How well do first-principles methods describe C6H7ClN2O2 (P-1)?

Volume. Calculations give 9.83 Å³/atom with r²SCAN+rVV10. In the lab it is 10.64 Å³/atom (293 K, diffraction).